1. CsAlC₂S₆ (R-3, no. 148): r²SCAN calculated band gap 1.2 eV
2. TiSiO₄ (I-4, no. 82), under biaxial strain of +3% in the (001) plane, other dimensions fixed: HSE06 calculated band gap 5.5 eV
3. Pt₅Zn (C2/m, no. 12): r²SCAN calculated band gap 0.0 eV
4. fluorite-type LuH₂ (Fm-3m, no. 225), sheared by +3% between the [001] and [110] axes: optB88-vdW calculated band gap 0.0 eV [experiment: unstrained LuH2 (cubic fluorite, Fm-3m): band gap = 0 eV (metallic, no gap)]